DFT results

Formula  Symmetry  System  Method  Remark  Result  measured
zinc-blende AlP  F-43m  +1.12% shear strain between [110] and [001]  GGA-PBE  -  theoretical Eg 1.6 eV  unstrained AlP (F-43m): band gap = 2.45 eV (300 K)
titanium oxide (TiO2)  P4_2/nmc, no. 137  with the lattice vectors of ZrO2  r²SCAN  -  average nearest-neighbor distance 1.953 Å; mean distance between the titanium site and the 4 closest atoms 1.953 Å  -
AgF3MnO  P2_1, no. 4  -  PBE+U  -  maximum site-projected spin moment 3.480 μ_B  -
CaF2  Pnma  -  SevenNet-0 (machine-learned potential)  -  average volume per atom 13 Å³ per atom  CaF2 (Fm-3m): volume = 13.59 Å³/atom (diffraction)
MnP-type NiSi  Pnma  +2.4% uniaxial strain along [001], other dimensions held  GGA-PBE  -  average nearest-neighbor distance 2.299 Å; min. Ni–1NN distance 2.299 Å; d_max from Ni to its first coordination shell 2.763 Å  -
W3Mn intermetallic  R-3m, no. 166  -  PET-OMat-S (machine-learned potential)  -  ΔEf 0.1 eV per atom  -
CeAl4 intermetallic  I4/mmm, no. 139  -  GGA-PBEsol  without LO-TO splitting  maximum zone-center phonon frequency (no LO-TO splitting) 406 cm-1  -
lithium scandium copper oxide (LiScCu2O4)  P4/mmm, no. 123  -  AM05  doubtful: it includes the strain energy of another functional's geometry  ΔEf -1.6 eV per atom  -
Zr5Nb intermetallic  Pmmm, no. 47  -  GGA-PBE  -  average volume per atom 22 Å³ per atom  -
SeTeV  -  isolated sheet, uniaxially strained by +2% along a shortest lattice vector  GGA-PBE  doubtful: the gap is so narrow that the bands may be inverted  average electron effective mass 0.43 m_0  -
InAlPSb  R3m  -2% biaxial strain in the (0001) plane  SevenNet-l3i5 (machine-learned potential)  -  E(ε) − E(0) 7.035 meV atom⁻¹; average in-plane normal stress (+ tensile, − compressive) -2.008 GPa  -
hafnium sulfide (Hf2S)  P6_3/mmc, no. 194  ε_biax = -0.8% in the (0001) plane  GGA-PBE  -  a-axis length 3.359 Å; lattice parameter c 11.88 Å; density 11.13 g/cm³; average nearest-neighbor distance 2.630 Å; min. S–1NN distance 2.630 Å; d_max from S to its first coordination shell 2.630 Å  unstrained Hf2S (P63/mmc): density = 11 g/cm³ (x-ray); unstrained Hf2S (anti-2Ha-NbS2 type, P63/mmc): a = 3.37, c = 11.79 Å
PdPb2 intermetallic  I4/mcm, no. 140  -  r²SCAN  -  a-axis length 6.934 Å; lattice parameter c 5.914 Å; density 12.16 g/cm³; average nearest-neighbor distance 2.977 Å; min. Pb–1NN distance 2.987 Å; d_max from Pb to its first coordination shell 3.724 Å  a = 6.849, c = 5.833 Å (CuAl2 type, X-ray diffraction)
BaGe2MgO8Sr2  P-3m1, no. 164  ε_biax = -1.5% in the (0001) plane  PBE+D3(BJ)  -  theoretical minimum direct band gap 3.729 eV  -
copper indium aluminum oxide (Cu2InAlO4)  C2/m, no. 12  +0.8% [010] uniaxial strain  GGA-PBEsol  -  theoretical Eg 1.0 eV  -
manganese cadmium tin oxide (MnCdSn2O6)  R3, no. 146  -  GGA-PBE  -  magnetization M 0.5 μ_B/atom  -